DFT results

GaAlNP (space group No. 187) | revTPSS | volume: 15 Å³ per atom
ZnHfP₂ (space group No. 160), at p = 2 GPa | DFT (PBE) | change in volume: -2.959 %
HfV₃O₈ (space group No. 71) | SevenNet-l3i5 (machine-learned potential) | bulk modulus: 219 GPa
ordered InSe₀.₅S₀.₅, nanosheet | r2SCAN meta-GGA (remark: doubtful) | electron affinity: 4.4 eV
ZnHgSeTe (space group P3m1) | r2SCAN meta-GGA (remark: doubtful: it includes the strain energy of another functional's geometry) | energy of formation: -0.4 eV per atom
SbBO₃ (space group No. 11) | mBJ | computed smallest direct gap: 5.199 eV
LaRu₃GeSi (space group No. 191) | SevenNet-l3i5 (machine-learned potential) (remark: without LO-TO splitting) | top optical phonon: 448 cm⁻¹
LuYO₃ (space group No. 156) | DFT (PBEsol) | density: 8.148 g/cm³ | mean distance to the nearest neighbour: 2.223 Å | lattice constant a: 3.583 Å | lattice constant c: 5.717 Å | mean distance from the Lu site to its 7 nearest neighbours: 2.311 Å
ordered Ga₀.₅Al₀.₅Sb₀.₇₅As₀.₂₅ (space group No. 42) | PET-OMat-S (machine-learned potential) | lowest optical phonon at the zone centre (negative if imaginary): 63.39 cm⁻¹
Cd2ZnS3 (space group Imm2), at 1.5 GPa | DFT (PBE) (remark: without LO-TO splitting) | top optical phonon: 310 cm⁻¹
GeSiO4 (space group Imm2) | DFT (PBE) (remark: doubtful: it includes the strain energy of another functional's geometry) | energy of formation: -2.1 eV per atom
Hf₅TiN₆ (space group No. 123) | PET-OMAD-S (machine-learned potential) | volume: 11 Å³ per atom
BaSrZr2O6 (space group P4/mmm) | PBE0@PBE | computed smallest direct gap: 6.096 eV
ScYAl₂O₆ (space group No. 155), at p = 6 GPa | GLLB-SC | computed band gap: 7.1 eV
Zr₃O (space group No. 155), -2% [11-20] uniaxial strain | DFT-LDA | volume: 17 Å³ per atom [expt.: unstrained Zr3O (R-3c): volume = 17.83 Å³/atom (diffraction)]
LiAgSn (space group No. 194) | DFT (PBE) | volume: 20 Å³ per atom